formula	symmetry	case	functional	remark	net magnetic moment μ [μ_B/atom]	experiment
CaInVF6	P312	-2.25% uniaxial strain along [0001]	WC	-	0.22	-
cubic ordered Ti0.5Hf0.5Zn2	F-43m	fixed TiNbZn4 cell	DFT (PBEsol)	-	0.31	-
La2Fe2O3S2	I4/mmm	-	optB88-vdW	-	0.82	-
Sc5Cr	Cmmm	-	r2SCAN meta-GGA	not the ground state	0.63	-
cubic intermetallic TiCo4Au	F-43m	-	TM	doubtful	0.87	-
cubic iron rhodium cobalt silicide FeRhCoSi	F-43m	-	HSE06 hybrid DFT	-	1.50	-
tetragonal nickel zinc silicide NiZn2Si	I4/mmm	fixed NiCu2Si cell	r²SCAN+rVV10	-	0.00	-
triclinic manganese mercury telluride Mn3HgTe4	P1	-	mTASK	-	0.00	-
tetragonal yttrium rhodium cobalt phosphide YRhCoP2	I-4m2	fixed CaRhCoP2 cell	HSE06 hybrid DFT	-	0.34	-
hexagonal zirconium vanadium phosphide ZrVP	P-62m	fixed ZrMoP cell	rMS-RPBEl	-	0.46	-
tetragonal intermetallic ScTiInAl	I4/mmm	-	DFT-LDA	-	0.00	-
tetragonal ordered MnIn0.5Al0.5	P4/mmm	-	AM05	-	1.21	-
rhombohedral sodium chromium tin iodide Na2CrSnI6	R3	-	r2SCAN meta-GGA	-	0.40	-
tetragonal NaBaAgVSe4	I-4	-	PBEsol+SOC	-	0.13	-
hexagonal iron nickel phosphide FeNiP	P-62m	+5.4% [11-20]/[0001] shear strain	r2SCAN meta-GGA	-	0.74	-
orthorhombic intermetallic EuLaZnIn	Imm2	-	DFT (PBEsol)	-	1.82	-
tetragonal zinc cobalt nitride Zn3CoN	P4/mmm	under uniaxial strain of +1% in the [001] direction	LAK	-	0.20	-
VFeCoGa	F-43m	-	PBEsol+SOC	-	0.24	-
Heusler TiCo2Al	Fm-3m	under uniaxial strain of +1% in the [110] direction	DFT (PBEsol)	-	0.24	unstrained TiCo2Al (Fm-3m): saturation moment per atom = 0.185 μB
rhombohedral zinc chromium fluoride ZnCrF6	R-3	+2.4% strain along the [0001] axis, no transverse cell relaxation	HISS	-	0.25	-
monoclinic intermetallic Co2Fe3	C2/m	+2.4% biaxial strain parallel to (001)	r²SCAN+SOC	-	2.41	-
Ba2SrMn2O8	R-3m	-	TASK	-	0.31	-
trigonal nickel rhenium oxide NiRe2O8	P-3m1	+3% biaxial strain parallel to (0001)	DFT (PBEsol)	-	0.18	-
tetragonal lanthanum cobalt lead silicide La2Co2PbSi	P4mm	fixed La2Co2GeSi cell	DFT-LDA	-	0.10	-
tetragonal sodium terbium oxide NaTbO2	I41/amd	-	HSE06 hybrid DFT	-	1.50	-
tetragonal intermetallic CrZnAl2	I-4m2	fixed WZnAl2 cell	PBEsol+SOC	-	0.00	-
orthorhombic Mn2Fe2HfZrSi4	C222	-	HSE06 hybrid DFT	-	1.17	-
rhombohedral copper platinum fluoride CuPtF6	R-3	under uniaxial strain of -1% in the [0001] direction	r2SCAN meta-GGA	-	0.12	-
rhombohedral vanadium gallium oxide VGaO3	R-3	fixed VAlO3 cell	MS-B86bl	-	0.40	-
L10 FePt	P4/mmm	+3% uniaxial strain along [100], other dimensions held	r2SCAN meta-GGA	-	1.81	unstrained FePt (P4/mmm): net moment = 1.7 μB/atom
tetragonal intermetallic Cr7Ir	I4/mmm	-	AM05	doubtful	0.30	-
cubic thallium vanadium fluoride Tl2VF6	Fm-3m	under uniaxial strain of -0.8% in the [111] direction	SCAN+rVV10	-	0.11	-